DFT results

Within r2SCAN meta-GGA, Ru2Ir3Ag (P4/mmm) is found to have a lowest optical phonon at the zone centre (negative if imaginary) of 72.52 cm⁻¹.
Within optB88-vdW, NiAs-type IrSn (P6_3/mmc) (+1.5% (11-20) biaxial strain) is found to have a volume of 20.1 Å³ per atom. Measurements on unstrained IrSn (P63/mmc) find a volume of 19.05 Å³/atom (diffraction).
Mg3Hf2TiIr3Al3 (Imm2) (+1.5% (001) biaxial strain) was studied in DFT (PBEsol), where its computed smallest direct gap equals 1.262 eV.
HfPt2Ga (P6_3/mmc) was studied in r2SCAN meta-GGA, where its energy of formation equals -1.08 eV per atom.